* Mg4VN4 (P-43m): GGA-PBEsol density of states N(E) averaged over approximately EF ± 0.2 eV 0.333 states/eV per atom, spin polarisation in the vicinity of the Fermi level 99.15 %, Hill-averaged shear modulus GH 78.45 GPa, modulus of elasticity (Hill average) 196.7 GPa, stiffness matrix element C11 248.2 GPa, stiffness matrix element C12 75.64 GPa
* D022 TiAl3, under biaxial strain of -3% in the (001) plane: DFT-LDA density of states N(E) averaged over approximately EF ± 0.2 eV 0.370 states/eV per atom, mean carrier speed at the Fermi energy 5.150 10⁵ m/s
* potarite (PdHg) (P4/mmm): r²SCAN density of states N(E) averaged over approximately EF ± 0.2 eV 0.256 states/eV per atom, mean carrier speed at the Fermi energy 10.43 10⁵ m/s, Hill-averaged shear modulus GH 32.83 GPa, modulus of elasticity (Hill average) 90.85 GPa, stiffness matrix element C11 168.7 GPa, stiffness matrix element C12 99.77 GPa
* TiWNb3Ru5 (Pm): r²SCAN density of states N(E) averaged over approximately EF ± 0.2 eV 0.581 states/eV per atom
* CuSe (P4/nmm): r2SCAN+D3(BJ) density of states N(E) averaged over approximately EF ± 0.2 eV 0.667 states/eV per atom, mean carrier speed at the Fermi energy 4.594 10⁵ m/s, energy per atom referenced to the P63/mmc structure 48.76 meV per atom
* PbZnSe2 (P-6m2), on the lattice of PbZnS2: DFT-LDA density of states N(E) averaged over approximately EF ± 0.2 eV 0.356 states/eV per atom
* cubic MnCoAgSn (F-43m): GGA-PBEsol density of states N(E) averaged over approximately EF ± 0.2 eV 0.788 states/eV per atom, mean carrier speed at the Fermi energy 3.799 10⁵ m/s, spin polarisation in the vicinity of the Fermi level -38.67 %, largest local spin magnetic moment μ_spin 3.467 μ_B
* Ca2CuO2Br2, free-standing 2D crystal, ε_biax = +0.8% in plane: r²SCAN density of states N(E) averaged over approximately EF ± 0.2 eV 0.121 states/eV per atom, total energy per atom referenced to zero strain 1.516 meV per atom, mean in-plane 2D stress (positive = tensile) 1.413 N/m
* hcp Mg (P63/mmc), -1.5% biaxial strain in the (10-10) plane: r²SCAN density of states N(E) averaged over approximately EF ± 0.2 eV 0.345 states/eV per atom, total energy per atom referenced to zero strain 3.071 meV per atom, ⟨σ∥⟩ (tension positive) -1.497 GPa
* Ta3Nb2Ru5 (P2/m), +6.75% shear strain between [001] and [010]: MS2 density of states N(E) averaged over approximately EF ± 0.2 eV 0.593 states/eV per atom
* monoclinic WMo3 (P2/m), uniaxial strain ε = +1.5% along [100]: SCAN density of states N(E) averaged over approximately EF ± 0.2 eV 0.513 states/eV per atom, mean carrier speed at the Fermi energy 7.840 10⁵ m/s
* BaSi2 (P6/mmm): rSCAN density of states N(E) averaged over approximately EF ± 0.2 eV 0.628 states/eV per atom, mean carrier speed at the Fermi energy 5.666 10⁵ m/s
* orthorhombic RuCoPdSi6 (Imm2): GGA-PBEsol density of states N(E) averaged over approximately EF ± 0.2 eV 0.206 states/eV per atom
* Hf2TiC3 (P-3m1), +0.75% biaxial strain in the (0001) plane: GGA-PBE density of states N(E) averaged over approximately EF ± 0.2 eV 0.148 states/eV per atom, total energy per atom referenced to zero strain 2.029 meV per atom, ⟨σ∥⟩ (tension positive) 3.845 GPa
* orthorhombic Ta2Nb3C5 (Immm), uniaxial strain ε = +0.75% along [100]: GGA-PBE density of states N(E) averaged over approximately EF ± 0.2 eV 0.350 states/eV per atom
* orthorhombic Ga2Sb2SeSTe4 (Imm2): LAK (remark: doubtful) density of states N(E) averaged over approximately EF ± 0.2 eV 0.308 states/eV per atom
* orthorhombic V2MoN3 (Immm): r²SCAN density of states N(E) averaged over approximately EF ± 0.2 eV 0.832 states/eV per atom
* cubic NbO2 (Fm-3m), at p = 6 GPa: rSCAN density of states N(E) averaged over approximately EF ± 0.2 eV 1.168 states/eV per atom, mean carrier speed at the Fermi energy 1.878 10⁵ m/s
* trigonal TaWCP (P3m1): GGA-PBE density of states N(E) averaged over approximately EF ± 0.2 eV 0.923 states/eV per atom, mean carrier speed at the Fermi energy 2.677 10⁵ m/s
* rhombohedral MnBiFe2O6 (R3), at p = 3 GPa: GGA-PBE density of states N(E) averaged over approximately EF ± 0.2 eV 0.600 states/eV per atom, spin polarisation in the vicinity of the Fermi level 7.39 %, largest local spin magnetic moment μ_spin 3.622 μ_B
* orthorhombic MoPtNiAl3 (Amm2): SCAN density of states N(E) averaged over approximately EF ± 0.2 eV 0.502 states/eV per atom
* trigonal ZrTiVN3 (P3m1), uniaxial strain ε = -0.8% along [1-100]: r²SCAN density of states N(E) averaged over approximately EF ± 0.2 eV 0.494 states/eV per atom, total energy per atom referenced to zero strain 0.800 meV per atom, uniaxial stress (tension positive) -3.073 GPa
* hexagonal PtNi (P-6m2): r²SCAN density of states N(E) averaged over approximately EF ± 0.2 eV 1.134 states/eV per atom, mean carrier speed at the Fermi energy 3.048 10⁵ m/s, spin polarisation in the vicinity of the Fermi level -69.60 %, largest local spin magnetic moment μ_spin 0.905 μ_B [measured: Ni0.5Pt0.5 (alloy, Fm-3m): ordered moment 0.28 μB (for Ni, magnetic diffuse neutron scattering)]
* rhombohedral CoAuSi4 (R-3m), under biaxial strain of +1.6% in the (10-10) plane: GGA-PBE density of states N(E) averaged over approximately EF ± 0.2 eV 0.378 states/eV per atom, total energy per atom referenced to zero strain 4.433 meV per atom, ⟨σ∥⟩ (tension positive) 2.897 GPa
* tetragonal PtPb3Se3Te (P4/mmm): GGA-PBEsol density of states N(E) averaged over approximately EF ± 0.2 eV 0.374 states/eV per atom
* tetragonal TiNbO4 (P-4m2), at p = 6 GPa: r²SCAN density of states N(E) averaged over approximately EF ± 0.2 eV 0.577 states/eV per atom, spin polarisation in the vicinity of the Fermi level 97.32 %, largest local spin magnetic moment μ_spin 0.420 μ_B
* tetragonal Hf2Ir3Pt3B2 (P4mm): r²SCAN density of states N(E) averaged over approximately EF ± 0.2 eV 0.358 states/eV per atom
* monoclinic NiAl2 (C2/m), under biaxial strain of -1.5% in the (001) plane: GGA-PBE density of states N(E) averaged over approximately EF ± 0.2 eV 0.335 states/eV per atom
* tetragonal Sr2TiNbO6 (P4/mmm): GGA-PBEsol density of states N(E) averaged over approximately EF ± 0.2 eV 0.196 states/eV per atom
* TiNi2Al (Fm-3m): WC density of states N(E) averaged over approximately EF ± 0.2 eV 0.848 states/eV per atom, mean carrier speed at the Fermi energy 2.962 10⁵ m/s
* monoclinic W2NbCN2 (Pm): DFT-LDA density of states N(E) averaged over approximately EF ± 0.2 eV 0.347 states/eV per atom
* hexagonal La2MoN2O2 (P-6m2), at p = 3 GPa: GGA-PBEsol density of states N(E) averaged over approximately EF ± 0.2 eV 0.303 states/eV per atom, largest local spin magnetic moment μ_spin 0.777 μ_B